PBEsol predicts that the (10-10) surface of CrTaC2 (space group R-3m) (3.6 Å film) has a calculated E_g of 0.0 eV. LDA predicts that InAl2PAs2 (space group I-4m2) has a calculated E_g of 1.1 eV. Measurements on bulk GaP (F-43m) find a band gap of 2.26 eV (approximate). PBE0@PBE predicts that the zincblende GaP (110) surface (space group F-43m, #216) (5.8 Å film) has a calculated E_g of 1.8 eV. LDA predicts that ZrTi2N3 (space group C2/c, #15) has a calculated E_g of 0.0 eV. When bulk RbBr (NaCl structure, Fm-3m) is measured, the band gap is 7.2 eV. PBE0@PBE gives the rocksalt RbBr (110) surface (space group Fm-3m, #225) (19.4 Å film) a calculated E_g of 5.7 eV. PBEsol gives LaPd2P2 (space group Fmmm, #69) a calculated E_g of 0.0 eV. HSE06@PBE predicts that the Cd3SSe2 (010) surface (space group Imm2, #44) (19.1 Å film) has a calculated E_g of 1.9 eV. In experiments on bulk SnO2 (rutile, P42/mnm), the band gap is 3.7 eV. r2SCAN+rVV10 predicts that the rutile SnO2 (001) surface (space group P42/mnm, #136) (4.9 Å film) has a calculated E_g of 0.8 eV. Experiment gives SrTiO3 (I4/mcm) a band gap of 3.26 eV (perovskite, single crystal, 3 K, optical absorption). HSE03 predicts that tetragonal SrTiO3 (space group I4/mcm) has a calculated E_g of 3.2 eV. GW (G0W0 from PBE) gives NaNCO (space group Cm, #8) a calculated E_g of 7.6 eV. When Al2O3 (R-3c) is measured, the band gap is 8.7 eV (hR10, ceramic, >99% purity). PBE predicts that alpha-Al2O3 (space group R-3c) has a calculated E_g of 5.8 eV. PBEsol gives Hf2ZrTiO8 (space group C222) a calculated E_g of 3.0 eV.